Simulation summary

GGA-PBEsol predicts that HfZrCN [R3m] (biaxially strained by -1.5% in the (0001) plane) has a cell length a of 3.192 angstrom, a c-axis lattice parameter of 16.04 angstrom, a crystal density of 10.41 g/cm³, a mean distance to the closest neighbouring atom of 2.264 angstrom, a distance from hafnium to the closest atom in its first coordination shell of 2.254 angstrom and a longest center-to-vertex distance in the Hf coordination polyhedron of 2.266 angstrom.

PBE+D3(BJ) predicts that In2Ga2SSe3 [P3m1] has a cell length a of 3.851 angstrom, a c-axis lattice parameter of 16.26 angstrom, a crystal density of 5.073 g/cm³, a mean distance to the closest neighbouring atom of 2.535 angstrom, a distance from sulfur to the closest atom in its first coordination shell of 2.423 angstrom and a longest center-to-vertex distance in the S coordination polyhedron of 2.423 angstrom.

r²SCAN predicts that Ti4AlInN2 [P-6m2] has a cell length a of 3.028 angstrom, a c-axis lattice parameter of 13.83 angstrom, a crystal density of 5.465 g/cm³ and a mean distance to the closest neighbouring atom of 2.290 angstrom.

GGA-PBEsol predicts that HfTiO4 [I-4m2] (+2.4% biaxial strain in the (001) plane) has a cell length a of 3.971 angstrom, a c-axis lattice parameter of 9.730 angstrom, a crystal density of 6.285 g/cm³, a mean distance to the closest neighbouring atom of 1.987 angstrom, a distance from hafnium to the closest atom in its first coordination shell of 2.043 angstrom and a longest center-to-vertex distance in the Hf coordination polyhedron of 2.106 angstrom. Measurements on unstrained HfTiO4 (Pbcn) find a density of 7.21 g/cm³.

GGA-PBEsol predicts that EuPbSeTe [R3m] (-0.75% biaxial strain in the (0001) plane) has a cell length a of 4.384 angstrom, a c-axis lattice parameter of 21.96 angstrom, a crystal density of 7.709 g/cm³, a mean distance to the closest neighbouring atom of 3.069 angstrom, a distance from tellurium to the closest atom in its first coordination shell of 3.188 angstrom and a longest center-to-vertex distance in the Te coordination polyhedron of 3.213 angstrom.

GGA-PBE predicts that Co6HfZr2Si6 [C2/m] (-0.75% [100] uniaxial strain) has a cell length a of 10.27 angstrom, a b of 3.746 angstrom, a c-axis lattice parameter of 11.22 angstrom, a crystal density of 7.279 g/cm³, a mean distance to the closest neighbouring atom of 2.366 angstrom and a distance from silicon to the closest atom in its first coordination shell of 2.234 angstrom.

GGA-PBEsol gives TiNbO4 [Cmmm] (-0.75% [100] uniaxial strain) a cell length a of 6.571 angstrom, a b of 6.753 angstrom, a c-axis lattice parameter of 2.963 angstrom, a crystal density of 5.173 g/cm³, a mean distance to the closest neighbouring atom of 1.976 angstrom and a distance from niobium to the closest atom in its first coordination shell of 1.998 angstrom.

GGA-PBE gives SrPtZn [Ima2] (biaxially strained by -1.6% in the (001) plane) a cell length a of 4.629 angstrom, a b of 7.758 angstrom, a c-axis lattice parameter of 7.453 angstrom, a crystal density of 8.639 g/cm³, a mean distance to the closest neighbouring atom of 2.741 angstrom and a distance from zinc to the closest atom in its first coordination shell of 2.551 angstrom.

GGA-PBE predicts that ordered Hf0.75Zr0.25N [Cmmm] has a cell length a of 6.438 angstrom, a b of 9.103 angstrom, a c-axis lattice parameter of 3.216 angstrom, a crystal density of 12.03 g/cm³, a mean distance to the closest neighbouring atom of 2.259 angstrom and a distance from zirconium to the closest atom in its first coordination shell of 2.309 angstrom.

PBE+D3(BJ) gives Sb2Se3 [Pnma] (biaxially strained by +1% in the (100) plane) a cell length a of 11.57 angstrom, a b of 4.027 angstrom, a c-axis lattice parameter of 11.44 angstrom, a crystal density of 5.987 g/cm³, a mean distance to the closest neighbouring atom of 2.688 angstrom and a distance from antimony to the closest atom in its first coordination shell of 2.635 angstrom. Experimentally, Sb2Se3 (orthorhombic, Pnma) has a = 11.741, b = 3.962, c = 11.585 Å (40 K, Pnma setting, powder XRD, on the paper's own axes). Experimentally, unstrained Sb2Se3 (orthorhombic, Pnma) has a density of 5.81 g/cm³.

PBE+U predicts that BaSrV2O7 [Immm] has a cell length a of 3.858 angstrom, a b of 7.612 angstrom and a c-axis lattice parameter of 20.04 angstrom.

GGA-PBE gives cubic SrF2 a cell length a of 5.857 angstrom, a crystal density of 4.153 g/cm³, a mean distance to the closest neighbouring atom of 2.536 angstrom, a distance from fluorine to the closest atom in its first coordination shell of 2.536 angstrom and a longest center-to-vertex distance in the F coordination polyhedron of 2.536 angstrom. Measurements on it find a = 5.794 Å (fluorite type (C1)) and a density of 4.2 g/cm³.

GGA-PBEsol predicts that Ge5Si7 [P3m1] (+1% [1-100] uniaxial strain) has a cell length a of 3.925 angstrom, a c-axis lattice parameter of 19.30 angstrom, a crystal density of 3.631 g/cm³, a mean distance to the closest neighbouring atom of 2.390 angstrom, a distance from silicon to the closest atom in its first coordination shell of 2.368 angstrom and a longest center-to-vertex distance in the Si coordination polyhedron of 2.418 angstrom.

GGA-PBEsol predicts that LiCaP [P-62m] (biaxially strained by +2% in the (0001) plane) has a cell length a of 7.047 angstrom, a c-axis lattice parameter of 4.073 angstrom, a crystal density of 2.218 g/cm³, a mean distance to the closest neighbouring atom of 2.758 angstrom, a distance from lithium to the closest atom in its first coordination shell of 2.626 angstrom and a longest center-to-vertex distance in the Li coordination polyhedron of 3.277 angstrom.

GGA-PBE predicts that NbWSi4 [C2/m] (+0.75% biaxial strain in the (100) plane) has a cell length a of 8.653 angstrom, a b of 3.281 angstrom, a c-axis lattice parameter of 6.566 angstrom, a crystal density of 7.487 g/cm³, a mean distance to the closest neighbouring atom of 2.662 angstrom and a distance from silicon to the closest atom in its first coordination shell of 2.658 angstrom.

GGA-PBE gives La2MgSnO6 [Fm-3m] (at 10 GPa) a cell length a of 7.886 angstrom, a crystal density of 7.000 g/cm³, a mean distance to the closest neighbouring atom of 2.119 angstrom and an average distance from the Mg site to its 6 nearest neighbors of 1.945 angstrom.

r²SCAN gives Ta3Nb3C2N [P3] a cell length a of 5.376 angstrom, a c-axis lattice parameter of 4.939 angstrom, a crystal density of 11.54 g/cm³ and a mean distance to the closest neighbouring atom of 2.169 angstrom.

GGA-PBEsol predicts that ScPb2TaO6 [Amm2] (+1% uniaxial strain along [001]) has a cell length a of 8.066 angstrom, a b of 5.753 angstrom, a c-axis lattice parameter of 5.897 angstrom, a crystal density of 8.937 g/cm³, a mean distance to the closest neighbouring atom of 2.040 angstrom and a distance from tantalum to the closest atom in its first coordination shell of 1.888 angstrom.

GGA-PBEsol predicts that Cd4TeSSe2 [P3m1] (+1.5% biaxial strain in the (0001) plane) has a cell length a of 4.383 angstrom, a c-axis lattice parameter of 27.85 angstrom, a crystal density of 5.498 g/cm³, a mean distance to the closest neighbouring atom of 2.622 angstrom, a distance from cadmium to the closest atom in its first coordination shell of 2.530 angstrom and a longest center-to-vertex distance in the Cd coordination polyhedron of 2.810 angstrom.

GGA-PBEsol predicts that K2LiVS4 [Fddd] (+1% biaxial strain in the (001) plane) has a cell length a of 5.821 angstrom, a b of 12.72 angstrom, a c-axis lattice parameter of 21.81 angstrom, a crystal density of 2.175 g/cm³, a mean distance to the closest neighbouring atom of 2.453 angstrom and a distance from vanadium to the closest atom in its first coordination shell of 2.149 angstrom.

GGA-PBE predicts that ordered NiGe0.5Si0.5 [Pmn21] has a cell length a of 3.401 angstrom, a b of 5.324 angstrom, a c-axis lattice parameter of 5.733 angstrom, a crystal density of 6.979 g/cm³, a mean distance to the closest neighbouring atom of 2.321 angstrom and a distance from germanium to the closest atom in its first coordination shell of 2.363 angstrom.

PBE+U predicts that EuPtGa4 [P21/m] has a cell length a of 4.382 angstrom, a b of 6.707 angstrom, a c-axis lattice parameter of 8.347 angstrom and a conventional unit-cell parameter β of 105.0 degrees.

GGA-PBEsol predicts that Sr3HfZrO7 [I4mm] has a cell length a of 4.105 angstrom, a c-axis lattice parameter of 20.82 angstrom, a crystal density of 6.101 g/cm³ and a mean distance to the closest neighbouring atom of 2.182 angstrom.

r²SCAN predicts that hcp Rh [P63/mmc] (at 3 GPa) has a cell length a of 2.697 angstrom, a c-axis lattice parameter of 4.340 angstrom, a crystal density of 12.50 g/cm³, a mean distance to the closest neighbouring atom of 2.671 angstrom, a distance from rhodium to the closest atom in its first coordination shell of 2.671 angstrom and a longest center-to-vertex distance in the Rh coordination polyhedron of 2.697 angstrom. When Rh (Fm-3m) at ambient pressure is measured, the density is 12500 kg/m³, or 12.5 g/cm³ (293 K).